{"formula": "Mg-Cd-Zn-Sn compound Mg3Cd3Zn4Sn2", "sg": "I4/mmm", "xc": "DFT-r2SCAN", "volumetric mass density [g/cm^3]": 6.343, "average nearest-neighbor distance [angstrom]": 2.886, "unit-cell parameter a [angstrom]": 4.313, "c lattice constant [angstrom]": 25.59, "average nearest-neighbor distance around Mg (CN = 8) [angstrom]": 2.976, "average nearest-neighbor distance around Cd (CN = 8) [angstrom]": 2.919}
{"formula": "Co9Al2Ga", "sg": "Immm", "xc": "DFT-PBEsol", "volumetric mass density [g/cm^3]": 8.228, "average nearest-neighbor distance [angstrom]": 2.413, "unit-cell parameter a [angstrom]": 3.958, "lattice constant b [angstrom]": 5.616, "c lattice constant [angstrom]": 11.88, "average nearest-neighbor distance around Al (CN = 8) [angstrom]": 2.430}
{"formula": "Sc-Zr-Zn compound Sc2Zr3Zn2", "sg": "R3m", "xc": "DFT-r2SCAN", "volumetric mass density [g/cm^3]": 5.664, "average nearest-neighbor distance [angstrom]": 2.826, "unit-cell parameter a [angstrom]": 4.823, "c lattice constant [angstrom]": 21.59, "average distance from the Sc site to its first coordination shell [angstrom]": 3.158}
{"formula": "Y-Hg compound YHg2", "sg": "P6/mmm", "xc": "DFT-r2SCAN", "volumetric mass density [g/cm^3]": 11.36, "average nearest-neighbor distance [angstrom]": 2.972, "unit-cell parameter a [angstrom]": 4.857, "c lattice constant [angstrom]": 3.507, "average of the 3 shortest interatomic distances from the Hg site [angstrom]": 2.804, "observed": "a = 4.771, c = 3.536 Å (diffraction)"}
{"formula": "LaYSeP", "sg": "R3m", "xc": "DFT-r2SCAN", "volumetric mass density [g/cm^3]": 5.449, "average nearest-neighbor distance [angstrom]": 2.885, "unit-cell parameter a [angstrom]": 4.147, "c lattice constant [angstrom]": 20.74, "average of the 6 shortest interatomic distances from the P site [angstrom]": 2.880}
{"formula": "cesium gold sulfide (CsAuS)", "sg": "Cmcm", "xc": "DFT-PBEsol", "volumetric mass density [g/cm^3]": 6.187, "average nearest-neighbor distance [angstrom]": 2.707, "unit-cell parameter a [angstrom]": 6.930, "lattice constant b [angstrom]": 8.441, "c lattice constant [angstrom]": 6.642, "average of the 13 shortest interatomic distances from the Cs site [angstrom]": 3.770}
{"formula": "V3Mn6AlGa2", "sg": "Immm", "xc": "DFT-r2SCAN", "remark": "doubtful", "volumetric mass density [g/cm^3]": 6.475, "average nearest-neighbor distance [angstrom]": 2.619, "unit-cell parameter a [angstrom]": 4.278, "lattice constant b [angstrom]": 6.061, "c lattice constant [angstrom]": 12.84, "average nearest-neighbor distance around Ga (CN = 8) [angstrom]": 2.622}
{"formula": "CaPbSSe", "sg": "R3m", "xc": "DFT-PBEsol", "volumetric mass density [g/cm^3]": 5.797, "average nearest-neighbor distance [angstrom]": 2.903, "unit-cell parameter a [angstrom]": 4.152, "c lattice constant [angstrom]": 20.62, "average of the 6 shortest interatomic distances from the Ca site [angstrom]": 2.893}
{"formula": "Sc4S2TeSeH4", "sg": "C2/m", "xc": "DFT-r2SCAN", "volumetric mass density [g/cm^3]": 4.496, "average nearest-neighbor distance [angstrom]": 2.288, "unit-cell parameter a [angstrom]": 16.28, "lattice constant b [angstrom]": 3.585, "c lattice constant [angstrom]": 6.223, "β angle of the conventional unit cell [degrees]": 112.4}
{"formula": "half-Heusler HfPtGe", "case": "uniaxial strain ε = +1.2% along [001]", "xc": "DFT-r2SCAN", "volumetric mass density [g/cm^3]": 12.78, "average nearest-neighbor distance [angstrom]": 2.661, "shortest Pt nearest-neighbour distance [angstrom]": 2.661, "longest Pt–X distance (X = first-shell neighbor) [angstrom]": 2.661, "average lateral strain [%]": -0.436}
{"formula": "InGaAlP3", "sg": "C2221", "xc": "DFT-r2SCAN", "volumetric mass density [g/cm^3]": 3.825, "average nearest-neighbor distance [angstrom]": 2.398, "unit-cell parameter a [angstrom]": 5.629, "lattice constant b [angstrom]": 16.74, "c lattice constant [angstrom]": 5.610, "average of the 4 shortest interatomic distances from the P site [angstrom]": 2.430}
{"formula": "Ti-Pt-Hg compound TiPtHg", "sg": "P4/nmm", "xc": "DFT-r2SCAN", "volumetric mass density [g/cm^3]": 13.80, "average nearest-neighbor distance [angstrom]": 2.741, "unit-cell parameter a [angstrom]": 3.354, "c lattice constant [angstrom]": 9.484, "average of the 14 shortest interatomic distances from the Hg site [angstrom]": 3.169}
{"formula": "tin tungsten molybdenum telluride (Sn2WMoTe8)", "sg": "P3m1", "xc": "r²SCAN+rVV10", "volumetric mass density [g/cm^3]": 7.525, "average nearest-neighbor distance [angstrom]": 2.881, "unit-cell parameter a [angstrom]": 3.641, "c lattice constant [angstrom]": 29.56, "average of the 3 shortest interatomic distances from the Te site [angstrom]": 2.882}
{"formula": "Mg2SiGeSb4", "sg": "I-4", "xc": "DFT-HSE06", "volumetric mass density [g/cm^3]": 4.303, "average nearest-neighbor distance [angstrom]": 2.650, "unit-cell parameter a [angstrom]": 6.401, "c lattice constant [angstrom]": 11.99, "average nearest-neighbor distance around Ge (CN = 4) [angstrom]": 2.651, "average nearest-neighbor distance around Si (CN = 4) [angstrom]": 2.582}
{"formula": "Ca4SnAs7", "sg": "Cm", "xc": "DFT-r2SCAN", "volumetric mass density [g/cm^3]": 4.705, "average nearest-neighbor distance [angstrom]": 2.704, "unit-cell parameter a [angstrom]": 8.896, "lattice constant b [angstrom]": 7.686, "c lattice constant [angstrom]": 8.615, "β angle of the conventional unit cell [degrees]": 105.7}
{"formula": "Ti-Ta-W compound Ti2TaW3", "sg": "Cmmm", "xc": "DFT-r2SCAN", "volumetric mass density [g/cm^3]": 14.14, "average nearest-neighbor distance [angstrom]": 2.734, "unit-cell parameter a [angstrom]": 4.508, "lattice constant b [angstrom]": 13.52, "c lattice constant [angstrom]": 3.193, "average of the 8 shortest interatomic distances from the W site [angstrom]": 2.762}